Calculated properties

1. Mg2SiO4 (P-3m1): SevenNet-0+D3(BJ) (machine-learned potential) elastic stiffness constant C<sub>44</sub> 77.24 GPa, ν (Hill average) 0.251, longitudinal sound speed in the polycrystalline material 7.972 km/s, isotropic aggregate V<sub>S</sub> 4.596 km/s, θ<sub>D</sub>^el 694.8 K; vs lab value: Mg2SiO4 (olivine, Pnma): Debye temperature = 768 K (single crystal, calorimetric, low-temperature heat capacity); Mg2SiO4 (orthorhombic, Pnma): Poisson's ratio = 0.239 (polycrystal, 293 K); Mg2SiO4 (β): longitudinal speed of sound = 9.69 km/s (298 K, isotropic average from elastic moduli), transverse speed of sound = 5.73 km/s (298 K, isotropic average from elastic moduli)
2. Fe6Co5Ni (P-3m1): SevenNet-l3i5 (machine-learned potential) elastic stiffness constant C<sub>44</sub> 50.32 GPa, ν (Hill average) 0.372, longitudinal sound speed in the polycrystalline material 6.598 km/s, isotropic aggregate V<sub>S</sub> 2.977 km/s, θ<sub>D</sub>^el 442.7 K
3. CHf<sub>3</sub>N<sub>2</sub>Zr (R3m, #160): MACE-MPA-0 (machine-learned potential) elastic stiffness constant C<sub>44</sub> 83.15 GPa, ν (Hill average) 0.288, longitudinal sound speed in the polycrystalline material 5.542 km/s, isotropic aggregate V<sub>S</sub> 3.023 km/s, θ<sub>D</sub>^el 419.2 K
4. Fe<sub>4</sub>PdPt (F-43m, #216): PBEsol elastic stiffness constant C<sub>44</sub> 115.8 GPa, maximum local spin moment 2.296 μB, ν (Hill average) 0.296
5. I<sub>6</sub>NbRb (R-3, #148): r²SCAN elastic stiffness constant C<sub>44</sub> 6.94 GPa, ν (Hill average) 0.308, longitudinal sound speed in the polycrystalline material 1.756 km/s, isotropic aggregate V<sub>S</sub> 0.924 km/s, θ<sub>D</sub>^el 88.11 K
6. Ga<sub>2</sub>In<sub>5</sub>PSb<sub>6</sub> (R3m, #160): SevenNet-l3i5+D3(BJ) (machine-learned potential) elastic stiffness constant C<sub>44</sub> 12.44 GPa, ν (Hill average) 0.334, Vickers hardness (empirical model) 2.173 GPa
7. Hf<sub>3</sub>N<sub>7</sub>Nb<sub>2</sub>Zr<sub>2</sub> (R3m, #160): SevenNet-l3i5 (machine-learned potential) elastic stiffness constant C<sub>44</sub> 136.2 GPa, ν (Hill average) 0.321
8. Mn3Fe3Co5Si5 (R3m): MACE-MPA-0 (machine-learned potential) elastic stiffness constant C<sub>44</sub> 98.24 GPa, largest normal-mode wavenumber at the simulation cell's Brillouin-zone center 352.5 cm^-1, ν (Hill average) 0.258, longitudinal sound speed in the polycrystalline material 6.832 km/s, isotropic aggregate V<sub>S</sub> 3.902 km/s, θ<sub>D</sub>^el 584.5 K
9. O<sub>6</sub>Pb<sub>2</sub>SnTi (P4/mmm, #123): PBEsol elastic stiffness constant C<sub>44</sub> 88.41 GPa, ν (Hill average) 0.281, longitudinal sound speed in the polycrystalline material 5.823 km/s, isotropic aggregate V<sub>S</sub> 3.213 km/s, θ<sub>D</sub>^el 456.2 K, m<sub>h</sub>* (harmonic average over directions) 0.493 m₀
10. In<sub>3</sub>La<sub>3</sub>NiPt<sub>2</sub> (P-62m, #189): PET-OMat-S (machine-learned potential) elastic stiffness constant C<sub>44</sub> 39.55 GPa, ν (Hill average) 0.324, longitudinal sound speed in the polycrystalline material 3.584 km/s, isotropic aggregate V<sub>S</sub> 1.829 km/s, θ<sub>D</sub>^el 212.1 K
11. Li<sub>2</sub>Rb<sub>2</sub>SeTe (P4mm, #99): r²SCAN elastic stiffness constant C<sub>44</sub> 8.21 GPa, ν (Hill average) 0.268, longitudinal sound speed in the polycrystalline material 3.197 km/s, isotropic aggregate V<sub>S</sub> 1.800 km/s, θ<sub>D</sub>^el 192.8 K
12. Pd<sub>2</sub>SbY (P6<sub>3</sub>/mmc, #194): SevenNet-0 (machine-learned potential) elastic stiffness constant C<sub>44</sub> 28.27 GPa, ν (Hill average) 0.388, longitudinal sound speed in the polycrystalline material 4.203 km/s, isotropic aggregate V<sub>S</sub> 1.798 km/s, θ<sub>D</sub>^el 220.3 K